First-principles data

compound & symmetry & case & functional & remark & result & measured \\
\hline
Cu6ZnIn & Pmm2, No. 25 & - & r2SCAN & - & magnetic moment per atom 0.00 μ_B/atom & - \\
(02-21)-oriented ZrTi6Sn4 surface & R-3m, No. 166 & - & the study of adsorption in HSE06 (starting from r²SCAN's structures) & - & hybrid-DFT (HSE06) adsorption energy for *H -1.32 eV & - \\
Hf6ON & R-3 & - & r²SCAN+rVV10 & - & elongation of the equilibrium crystal shape 1.01; equilibrium crystal shape (ECS) flatness 1; mean specific surface energy of the Wulff polyhedron 2.331 J m⁻²; energy of formation of a 5 nm nanocrystal -0.982 eV/atom; ECS sphericity 0.95 & - \\
V7Al45 & C2/m, No. 12 & - & r2SCAN & - & ΔH_f -0.16 eV/atom & - \\
RbNa(OH)2 & I4/mcm & - & r²SCAN+rVV10 & - & ρ_calc 3.09 g/cc; decomposition energy ΔE_d (compound minus competing phases) 17 meV/atom; cohesion energy 3.50 eV/atom & - \\
HoVO3 & Pnma, No. 62 & - & r²SCAN+U & - & ρ_calc 7.91 g/cc & - \\
Zn2TiO4 & C2/m & - & HSE06 & - & magnetic moment per atom 0.00 μ_B/atom & - \\
Zn3BeS4 & R3m, No. 160 & - & r²SCAN+rVV10 & - & ΔH_f -1.01 eV/atom & - \\
YPd5Se & P4/mmm, No. 123 & - & r2SCAN & - & volume 17.3 Å3/atom & - \\
Sr3Co2O6 & R-3c, No. 167 & - & r²SCAN+rVV10 & - & bulk modulus B_0 138 GPa & - \\
(10-10)-oriented Pt9Cu3B5 surface & P-62m, No. 189 & slab: large & BEEF-vdW, on RPBE's structures & - & E_ads(H) from BEEF-vdW -0.37 eV; E_ads(S) from BEEF-vdW -1.589 eV; difference in adsorption energies ΔE_ads(H) − ΔE_ads(S) at the BEEF-vdW level 1.21 eV & - \\
WO2F2 & Pmc21 & - & HSE06 & - & calculated lowest direct bandgap 4.82 eV & - \\
Mg2NbN3 & P2_1/c, No. 14 & - & r2SCAN & - & volume 10.5 Å3/atom & - \\
LiGaS2 & I-42d, No. 122 & - & HSE06 & - & calculated band gap 4.27 eV & LiGaS2 (orthorhombic Pna21): band gap 4.15 eV (single crystal, optical absorption) \\
(021)-oriented AgCd3InS5 surface & P1, No. 1 & - & band alignment in G0W0 (on r²SCAN's bands) & a learned potential puts a cut that couldn't be used 0.07 J/m² lower & E_vac − E_VBM at the G0W0 level 6.94 eV; EA (G0W0, most stable surface) 4.98 eV & - \\
marcasite FeTe2 & Pnnm & Pd on Fe's site & the study of a defect (r²SCAN, against HSE06's band edges) & - & energy of formation of the defect with the Fermi energy at the gap centre, in the growth limit that favours it 0.78 eV & - \\